Simulation summary

| Crystal | Space group | Case | experiment | Functional | Remark | Average volume per atom [Å3/atom] |
|---|---|---|---|---|---|---|
| IrCoAl₄ | No. 65 | -1.5% [100] uniaxial strain | - | GGA-PBEsol | - | 15.6 |
| Ti₂Fe₄SnC | No. 123 | - | - | DFT-LDA | - | 11.1 |
| AlBNSb | No. 8 | -0.75% [010] uniaxial strain | - | r2SCAN meta-GGA | - | 15.7 |
| Ge₃N₄ | No. 159 | - | - | r2SCAN meta-GGA | - | 12.4 |
| HgZn3S4 | P3m1 | +0.75% biaxial strain in the (0001) plane | - | Stillinger-Weber (force field) | - | 21.2 |
| MgGeN₂ | No. 160 | -1% (0001) biaxial strain | - | DFT-LDA | - | 11.5 |
| La₂Ti₂O₇ pyrochlore | - | +3% (110) biaxial strain | unstrained La2Ti2O7 (P21): volume = 12.65 Å³/atom (diffraction) | GGA-PBEsol | - | 13.2 |
| ordered Ba₀.₅Sr₀.₅NbO₃ | No. 123 | +3% (100) biaxial strain | - | SevenNet-l3i5 (machine-learned potential) | - | 14.6 |
| HgCd₂STe₂ | No. 156 | - | - | r2SCAN meta-GGA | - | 31.8 |
| ordered W₀.₅Mo₀.₅STe | No. 187 | under 2 GPa | - | MACE-MPA-0+D3(BJ) (machine-learned potential) | - | 19.9 |
| Ni3In2S2 | R-3m | -1.5% uniaxial strain along [0001] | - | GGA-PBE | - | 16.5 |
| GaB₄As₅ | No. 44 | under 0.5 GPa | - | MS2 | - | 15.0 |
| MnS | Cmc21 | - | MnS (F-43m): volume = 21.95 Å³/atom (diffraction) | DFT-LDA | - | 18.1 |
| GaScO₃ | No. 161 | +0.8% [112̄0] uniaxial strain | - | PET-OMAD-S (machine-learned potential) | - | 10.6 |
| NdIr3B2 | P6/mmm | -1.2% uniaxial strain along [11-20] | - | GGA-PBEsol | doubtful: the cell may not be fully relaxed | 13.2 |
| ordered W₀.₅Mo₀.₅O₃ | No. 51 | 67% unlike-species pairs, Pmma ordering | - | PET-OMat-S (machine-learned potential) | - | 14.3 |
| InAlO₃ | No. 155 | -2.4% (101̄0) biaxial strain | - | GGA-PBE | - | 10.6 |
| AgAlSSe | No. 9 | - | - | r2SCAN meta-GGA | - | 22.8 |
| ordered RuGe₀.₇₅Si₀.₂₅ | No. 146 | +2% (0001) biaxial strain | - | GGA-PBEsol | - | 14.2 |
| bcc Cs | - | - | volume = 110.45 Å³/atom (5 K, diffraction) | vdW-DF | - | 85.6 |
| K₂WO₄ | No. 12 | under 3 GPa | K2WO4 (C2/m) at ambient pressure: volume = 18.36 Å³/atom (diffraction) | MACE-MPA-0 (machine-learned potential) | - | 18.0 |
| YAlN₂ | No. 123 | - | - | rSCAN | - | 12.0 |
| Fe2PtNi | I4/mmm | - | - | EAM (force field) | - | 11.8 |
| ordered Ni₂Si₀.₅Ge₀.₅ | No. 187 | - | - | r2SCAN meta-GGA | - | 11.1 |
| TiFe₃Co₂ | No. 65 | -3% (010) biaxial strain | - | GGA-PBE | doubtful | 11.5 |
| HfSe2 | P42/nmc | - | - | PBE+D3(BJ) | - | 23.2 |
| Co | No. 225 | under 5 GPa | Co (Fm-3m) at ambient pressure: volume = 11.13 Å³/atom (291 K, diffraction) | PET-OMat-S (machine-learned potential) | - | 10.0 |
| HfNbC₂ | No. 123 | -1.6% (100) biaxial strain | - | r2SCAN meta-GGA | - | 11.5 |
| Ba2FeNbO6 | P4/mmm | - | - | PET-OMat-S (machine-learned potential) | - | 14.0 |
| ordered MnGa₀.₅Al₀.₅Ge | No. 99 | -1.6% (110) biaxial strain | - | GGA-PBEsol | - | 14.2 |
| hP12-WB₂ | No. 194 | - | volume = 8.91 Å³/atom (diffraction) | MACE-MPA-0 (machine-learned potential) | - | 9.3 |
| PdNi₃Si₄ | No. 6 | - | - | GGA-PBEsol | - | 12.5 |